Calculated properties

formula, symmetry, case, functional, result, measured
cubic ordered ZnTe0.75S0.25, "P-43m, cubic", -, PET-MAD-S 1.6 (machine-learned potential), "mean phonon thermal conductivity κph at a temperature of 300 K 12.86 W/m·K; isotopically pure lattice thermal conductivity κ_pure at 300 K, averaged over x, y and z 13.45 W/m·K", -
C15 Mo2Zr, "Fd-3m, cubic", -, vdW-DF-C09, mean atomic volume 17.9 Å^3/atom, volume = 18.36 Å³/atom (diffraction)
hexagonal TaZrN2, "P-6m2, hexagonal", -, GGA-PBE, formation energy -1.39 eV per atom, -
tetragonal Au2SrSi2, "I4/mmm, tetragonal", -, GGA-PBEsol, mass per unit volume 9.210 g/cm3; mean distance to the closest neighbouring atom 2.641 angstrom; a 4.388 angstrom; unit-cell parameter c 10.07 angstrom; ⟨d⟩ from the Au site to its 4 NNs 2.565 angstrom, "a = 4.37, c = 10.14 Å (diffraction)"
orthorhombic Mg2Na, "Cmcm, orthorhombic", -, PET-OMAD-S (machine-learned potential), polycrystalline shear wave velocity 2.607 km/s; Debye temperature from elastic constants 294.8 K, -
trigonal PdK2C2, "P-3m1, trigonal", -, AM05, electron band mass 0.37 m_e, -
trigonal Mg2BaSb2, "P-3m1, trigonal", at 1.5 GPa, GGA-PBEsol, computed lowest direct bandgap 1.540 eV, -
trigonal AlGaBP3, "P3m1, trigonal", -, PET-OMat-S (machine-learned potential), elastic stiffness constant C44 50.99 GPa; Poisson's ratio (Voigt–Reuss–Hill average) 0.248; Vickers hardness (empirical model) 8.676 GPa; aggregate compressional wave velocity VP 7.398 km/s; polycrystalline shear wave velocity 4.285 km/s; Debye temperature from elastic constants 543.0 K, -